Simulation summary

scandium orthotantalate [C2/m] by DFT-LDA => theoretical electronic band gap 3.5 eV
ordered Zr₀.₂₅Ti₀.₇₅O₂ [C222], substitutional vanadium on the Ti site (site 2 of 2), substituted fraction x = 1/9 by DFT (PBE) => theoretical largest eigenvalue gap in the neighborhood of the Fermi level 1.905 eV, theoretical electronic gap between occupied and empty levels 0.255 eV
TaWSe₄ (tantalum tungsten selenide) [P-6m2], P_Se (next to 3 W), substituted fraction x = 1/16 by PET-OMAD-S (machine-learned potential) (remark: doubtful: it includes the strain energy of another functional's geometry) => substitution energy E_sub 0.9 eV
Cd3Hg3S3Te2Se [P31m] by Stillinger-Weber (force field) => V/N 28 Å3/atom
Al₄InP₃Sb₂ [Cm] by HSE06 hybrid DFT => theoretical electronic band gap 1.6 eV
CdI2-type germanium(II) iodide by PBE0@PBE => theoretical electronic band gap 3.3 eV; vs experiment: band gap 2.59 eV (optical measurement)
ordered GaP₀.₅As₀.₅ [Pmn2₁], (1 0 0) surface, 3.9-Å-thick slab by revPBE+D3 => EA 3.4 eV
CoNiAl₂ intermetallic [P2₁] by DFT (PBEsol) => lattice parameter a 4.572 angstrom, b-axis lattice constant 4.567 angstrom, unit-cell parameter c 4.577 angstrom, density 5.962 g/cm3, average nearest-neighbour interatomic distance 2.383 angstrom, β angle of the conventional unit cell 90.24 °
TiIn₃O₆ (titanium indium oxide) [R3] by MACE-MPA-0 (machine-learned potential) => Hill shear modulus 51.50 GPa, VRH Young's modulus 137.9 GPa, max. Γ phonon freq. (computed cell) 486.8 1/cm, ΔE_mix vs. R-3c In₂O₃ and R-3c Ti₂O₃ 35.27 meV per atom
VGeH [P-6m2] by MS2 => electronic density of states near the Fermi level (within about 0.4 eV) 0.405 states/eV per atom
wurtzite CdS [P63mc] by r2SCAN meta-GGA => V/N 25 Å3/atom; vs experiment: volume 25.12 Å³/atom (diffraction)
TaMoN (tantalum molybdenum nitride) [P4/nmm], O_N, substituted fraction x = 1/8 by DFT (PBE) => substitution energy E_sub -0.7 eV